Simulation summary

[LDA] CuFe7C2 (P4/mmm, #123), -1.5% biaxial strain in the (001) plane, other dimensions held: near-EF spin polarization = -21.40 %, maximum site-projected spin moment = 2.916 μB, average in-plane stress (tensile positive) = -10.67 GPa
[LDA] ordered AlSe0.5S0.5, isolated sheet: ionization energy = 6.2 eV
[PET-OMat-S (machine-learned potential)] Sc2YN3 (P-3m1): bulk elastic modulus = 177 GPa
[PET-OMat-S (machine-learned potential)] Ti4Co7Ge3Si3 (R3m, #160): shear modulus (VRH average) = 106.8 GPa, E_VRH = 266.9 GPa, C11 = 327.0 GPa, C12 = 106.5 GPa, C13 = 100.2 GPa, C33 = 327.9 GPa
[PBEsol] ordered Mg0.75Zn0.25O (R-3m, #166): bulk elastic modulus = 164 GPa
[PBEsol] LiGa2 (P6/mmm, #191): heat of formation = -0.3 eV per atom
[MACE-MPA-0+D3(BJ) (machine-learned potential)] 1T-SnSe2, -1.5% uniaxial strain along [0001]: strain energy Es = 0.400 meV/atom, uniaxial stress (tension positive) = -0.330 GPa
[MACE-MPA-0 (machine-learned potential)] MgCd2ZnO4 (P3m1): shear modulus (VRH average) = 25.06 GPa, E_VRH = 69.46 GPa, C11 = 134.3 GPa, C12 = 77.67 GPa, C13 = 83.61 GPa, C33 = 157.9 GPa
[LDA] SnZnO2 (P4mm, #99), at 4.5 GPa: theoretical minimum direct band gap = 1.183 eV
[PBEsol] ordered Ga0.75Al0.25Sb (R3m, #160): a-axis length = 4.335 Å, lattice parameter c = 42.43 Å, mass per unit volume = 5.216 g/cm3, avg. NN distance rNN = 2.650 Å
[SevenNet-l3i5+D3(BJ) (machine-learned potential)] Sr2ZrSnO6 (I4/m): volume = 14 Å3/atom
[PBE] ordered Cd0.5Zn0.5S (P3m1, #156), +1.2% biaxial strain in the (10-10) plane: electron effective mass = 0.14 mₑ
[PBEsol] YAlO3 (R-3c, #167): lowest zone-centre optic mode frequency (negative when imaginary) = 12.13 1/cm, ε∞ (isotropic average) = 4.278, long-wavelength index of refraction (isotropic average) = 2.068, refractive index difference ne − no = -0.046 [expt.: YAlO3 (Pnma): refractive index = 1.97 (mean index), size of the birefringence = 0.017 (single crystal, at 589 nm); YAlO3 (orthorhombic distorted perovskite (Pbnm), Pnma): electronic permittivity = 3.7 (single crystal, along c, 300 K, spectroscopic ellipsometry)]
[PET-OMat-S (machine-learned potential)] HfWN2 (P3m1): bulk elastic modulus = 205 GPa
[HSE06] sinoite (Si2N2O), at 20 GPa: theoretical band gap Eg = 7.2 eV
[HSE06@PBE] Cs6OCl4 (R-3c), +2% biaxial strain in the (0001) plane: theoretical minimum direct band gap = 3.268 eV
[PBE] ZrGe2O6 (C222): volume = 20 Å3/atom
[AM05] NbZr2MoB8 (Pmmm, #47) (remark: doubtful: it includes the strain energy of another functional's geometry): heat of formation = -0.9 eV per atom
[r²SCAN+D3(BJ)] W2TiMoSe8 (Pmm2), at 1.5 GPa: a-axis length = 3.312 Å, b = 12.63 Å, lattice parameter c = 5.784 Å, mass per unit volume = 7.846 g/cm3, avg. NN distance rNN = 2.522 Å, shortest W–neighbor distance in the first coordination shell = 2.517 Å
[PBEsol] crednerite CuMnO2, -1.5% uniaxial strain along [010] (remark: doubtful): DOS near EF (about ±0.2 eV) = 0.097 states/eV per atom, near-EF spin polarization = 14.82 %, uniaxial stress (tension positive) = -3.237 GPa
[rigid-ion Morse (force field)] Mg2GeO4 (P-3m1, #164): shear modulus (VRH average) = 47.98 GPa, E_VRH = 125.4 GPa, C11 = 146.3 GPa, C12 = 79.89 GPa, C13 = 62.09 GPa, C33 = 308.1 GPa [expt.: Mg2GeO4 (spinel, Fd-3m): shear modulus = 110 GPa (single crystal, 298 K)]
[PBE] SnSiO4 (Pmn21), +2.4% biaxial strain in the (001) plane: first-shell Si bond distance (max.) = 1.954 Å, lattice strain perpendicular to the (001) planes = -2.390 %
[HSE06@PBE] vacancy-ordered double perovskite Cs2TeCl6 (Fm-3m), -1% biaxial strain in the (001) plane: theoretical minimum direct band gap = 3.643 eV
[PBE] Nb10FeBi4Sb (I422, #97): maximum site-projected spin moment = 2.140 μB
[LDA] ordered Hf0.5Zr0.5S2 (P1, #1) (remark: doubtful: it includes the strain energy of another functional's geometry): heat of formation = -1.7 eV per atom
[LDA] ZrTaNbN3 (C2/c, #15), -0.5% uniaxial strain along [001]: DOS near EF (about ±0.4 eV) = 0.331 states/eV per atom, strain energy Es = 0.255 meV/atom, uniaxial stress (tension positive) = -1.735 GPa
[rVV10] HfSSe (Cm): mass per unit volume = 6.588 g/cm3, avg. NN distance rNN = 2.609 Å, a-axis length = 12.12 Å, b = 7.460 Å, lattice parameter c = 6.459 Å, lattice angle β of the conventional cell = 90.47 deg
[PBEsol] CaF2-type CoSi2, -1.5% biaxial strain in the (111) plane, other dimensions held (remark: without LO-TO splitting): highest Γ-point phonon frequency = 368 1/cm
[MACE-MPA-0 (machine-learned potential)] HfFe5Sn2Ge2 (Cm): heat of formation = -0.1 eV per atom
[PBEsol] AgIn (P4/mmm, #123): lowest zone-centre optic mode frequency (negative when imaginary) = 77.14 1/cm
[LDA] Ge2Ga2Te5 (P-3m1, #164): DOS near EF (about ±0.2 eV) = 0.378 states/eV per atom
[PBE] Hf2ZrSSe5 (P3m1) (remark: doubtful: the gap is so narrow that the bands may be inverted): direction-averaged hole mass mh (harmonic mean) = 0.251 mₑ